[r²SCAN] TaPd3 (Pmmn): formation energy from the elements = -0.47 eV per atom [lab value: TaPd3 (I4/mmm): formation enthalpy -144.4 kJ/mol (direct synthesis calorimetry at 1473 K)]
[PET-OMat-S (machine-learned potential)] TaTiIr2Rh2Zn2 (P-4m2), 2 + 2 superlattice: formation energy from the elements = -0.65 eV per atom
[PET-OMat-S (machine-learned potential)] Ag2B (P63/mmc): formation energy from the elements = 0.73 eV per atom
[r²SCAN] IrRhSi2 (P21/m), 1/1 SL: formation energy from the elements = -0.80 eV per atom
[r²SCAN] nickel carbide (Ni3C) (P6322): formation energy from the elements = 0.04 eV per atom [lab value: Ni3C (R-3c): formation enthalpy 38.5 kJ/mol (298 K)]
[r²SCAN] Mg4RhAu2Ag (R-3m): formation energy from the elements = -0.50 eV per atom
[HSE06] O1-NiO2 (P-3m1) (remark: doubtful: it includes the strain energy of another functional's geometry): formation energy from the elements = -0.66 eV per atom
[r2SCAN-L] ZrVCN (Pmma) (remark: doubtful: it includes the strain energy of another functional's geometry): formation energy from the elements = -0.97 eV per atom